First-principles data

DFT-r2SCAN predicts that BaRuGeO6 [#149] has a cell volume per atom of 14 Å³/atom.
DFT-PBEsol gives Na2LaYSe4 [#10] a computed min. direct gap of 1.895 eV.
r²SCAN+D3(BJ) predicts that RbCdCl2Br [#123] (+1% uniaxial strain along [001]) has a cell volume per atom of 30 Å³/atom.
r²SCAN+rVV10+SOC gives C9Fe3O9Te2 [#2] a computed band gap Eg of 1.9 eV.
DFT-r2SCAN predicts that CuMoF6 [P-3] (remark: doubtful) has a max. atomic spin moment ms of 2.455 μ_B.
LAK predicts that BiSeI [#11] (+0.5% biaxial strain in the (100) plane) has a mh* (harmonic average over directions) of 3.311 m₀.
DFT-HSE06 gives Zr6CSn [#148] a softest optical mode frequency at q = 0 (negative if unstable) of 68.66 1/cm.
BLYP predicts that ZrTi2V6 [#12] (at 15 GPa) has a DOS near EF (about ±0.2 eV) of 1.494 states/eV per atom.
vdW-DF-cx predicts that CuMoFe2Pt4 [P4/mmm] (+1.5% biaxial strain in the (001) plane) has a computed band gap Eg of 0.0 eV.
DFT-PBEsol predicts that In2SnCl4 [C2/m] has a first-shell ⟨d⟩ at the Cl site of 3.048 angstrom.
DFT-PBEsol predicts that Sc3SiN2 [P63/mmc] (at 6 GPa) has a reflectivity R(λ = 589 nm) of 50.76 %, a n(589 nm) of 2.876, a k (589 nm) of 2.888, a n(193 nm) of 1.993 and a k (193 nm) of 1.721.
DFT (LDA) gives BiPOS2 [#129] a computed band gap Eg of 0.0 eV.
TASK gives Fe2As2O7 [#14] a DOS near EF (about ±0.4 eV) of 0.183 states/eV per atom, a near-EF spin polarization of -93.10 % and a max. atomic spin moment ms of 3.797 μ_B.
MACE-MPA-0 (machine-learned potential) gives In2AsAl2P5 [#119] (remark: doubtful: it relaxed to a cell whose proportions differ from the given one's by over 8%) a softest optical mode frequency at q = 0 (negative if unstable) of -26.69 1/cm.
DFT-r2SCAN gives Ca4Nb2O9 [#176] a mh* (harmonic average over directions) of 2.465 m₀.
MN12-SX gives Hf4CN [Cmmm] a DOS near EF (about ±0.2 eV) of 0.332 states/eV per atom.
DFT-HSE06 gives LiCo2IO6 [#146] (+0.75% biaxial strain in the (10-10) plane) (remark: doubtful: the k-points may have missed a band edge, or a crossing of bands) a computed band gap Eg of 2.1 eV.
DFT-HSE06 predicts that Ca2CdPSb [#36] has a computed min. direct gap of 1.401 eV.
DFT-HSE06 predicts that BaZn2O3 [Immm] has a Debye temperature from elastic constants of 410.4 K.
r²SCAN+SOC predicts that Mo3Se2S2Te2 [#8] (at 4.5 GPa) has a computed band gap Eg of 0.5 eV.
CHGNet 0.3.0 (machine-learned potential) gives Mn [#229] (at 10 GPa) a cell volume per atom of 10 Å³/atom. When Mn (I-43m) at ambient pressure is measured, the volume is 12.21 Å³/atom (298 K, diffraction).
rev-vdW-DF2 predicts that MoClI3 [#186] has an E_form of -0.5 eV atom⁻¹.
MACE-MPA-0 (machine-learned potential) predicts that Os2Fe4GaSn [#38] (-2.4% biaxial strain in the (010) plane) has a strain energy of 12.23 meV per atom and an average in-plane stress (tensile positive) of -5.949 GPa.
DFT-PBEsol gives TiVAl [I4mm] (on the lattice of CoVAl) an avg. NN distance rNN of 2.491 angstrom and a mean Ti-site bond distance (CN = 12) of 2.620 angstrom.